ordered GeGaBiSe0.5S0.5 in Pm, monoclinic was studied in r2SCAN+D3(BJ), where its mean atomic volume equals 27.3 Å³ per atom.
Y8IrZn2 in C2/m, monoclinic was studied in DFT-PBEsol, where its mean atomic volume equals 25.5 Å³ per atom.
ordered Mg0.8Zn0.2In in P-1, triclinic was studied in DFT-r2SCAN, where its mean atomic volume equals 22.3 Å³ per atom.
Within SevenNet-0 (machine-learned potential), CrWCo10 in Cm, monoclinic is found to have a mean atomic volume of 11.2 Å³ per atom.
NbPdTe2 in P21/c was studied in r2SCAN+D3(BJ), where its mean atomic volume equals 24.3 Å³ per atom.
Within SevenNet-l3i5 (machine-learned potential), La3AlO in Cmcm is found to have a mean atomic volume of 25.4 Å³ per atom.
Within DFT-HSE06, Ni3RuCo4Si3Ge in Pm, monoclinic (remark: doubtful) is found to have a mean atomic volume of 11.6 Å³ per atom.
ordered BaAl0.5Ga1.5O4 in P3, trigonal was studied in DFT-r2SCAN, where its mean atomic volume equals 15.7 Å³ per atom.
LaCoAl in P21/c was studied in r2SCAN+rVV10, where its mean atomic volume equals 20.8 Å³ per atom.
Within PET-OMAD-S (machine-learned potential), Mg3Pd4As in C2/m, monoclinic is found to have a mean atomic volume of 15.4 Å³ per atom.
SrZnO2 in Pnma, orthorhombic was studied in rigid-ion Morse (force field), where its mean atomic volume equals 13.9 Å³ per atom. In experiments on it, the volume is 13.90 Å³/atom (diffraction).
Within DFT-r2SCAN, MoZnInF6 in P312, trigonal is found to have a mean atomic volume of 17.1 Å³ per atom.